Computed values

| Formula | Symmetry | Case | Theory | Remark | Theoretical E_gap [eV] | experimental value |
|---|---|---|---|---|---|---|
| monoclinic Te8O | C2, no. 5 | - | PBE | - | 0.4 | - |
| rhombohedral tungsten disulfide | - | at 1.5 GPa | GFN1-xTB (tight binding) | - | 1.7 | WS2 (3R, R3m) at ambient pressure: optical gap = 2.07 eV |
| orthorhombic TaNbO5 | Pmc2_1, no. 26 | - | LDA | - | 2.7 | - |
| rhombohedral ordered Ge0.6Si0.4 | R3m, no. 160 | - | PBE | - | 0.4 | Ge0.6Si0.4 (alloy, amorphous): optical gap = 1.41 eV (film, hydrogenated alloy) |
| trigonal SnWS3Se | P3m1, no. 156 | - | PBEsol | - | 0.0 | - |
| trigonal CoNiAs2 | P-3m1, no. 164 | ε = -2.4% along [11-20], all other strain components zero | PW91 | - | 0.0 | - |
| cubic SrTe2 | Pa-3, no. 205 | - | PBEsol+D3(BJ) | - | 1.6 | - |
| Sc4In3N7 | R-3m | - | PBE | - | 1.0 | - |
| cubic La2RuMnO6 | Fm-3m, no. 225 | - | HSE03 | - | 0.0 | - |
| cubic TaRuZn2 | Fm-3m, no. 225 | - | PBE | - | 0.0 | - |
| cubic barium titanate | Pm-3m, no. 221 | under uniaxial strain of +1% in the [110] direction | PBEsol | - | 1.8 | unstrained BaTiO3 (Pm-3m): band gap = 3.41 eV (thermal gap from high-temperature equilibrium conductivity (above 600 C), conductivity minimum vs PO2) |
| FePb2TaO6 | Fm-3m | - | PBEsol | doubtful: the gap is so narrow that the bands may be crossed or inverted | 0.1 | - |
| trigonal ScGe2SbTe5 | P3m1, no. 156 | under biaxial strain of -3% in the (0001) plane | PBEsol | - | 0.2 | - |
| ordered W0.5Mo0.5Se2 | - | 2D form, in-plane ε_xx = ε_yy = +1% | HSE03 | - | 1.8 | - |
| perovskite barium stannate | - | under uniaxial strain of +1% in the [001] direction | HSE06@PBE | - | 2.4 | unstrained BaSnO3 (cubic perovskite, Pm-3m): band gap = 2.99 eV (single crystal, 300 K, optical absorption) |
| trigonal Al4TeSeS2 | P3m1, no. 156 | under uniaxial strain of -1.5% in the [1-100] direction | HSE06+D3(BJ) | - | 0.7 | - |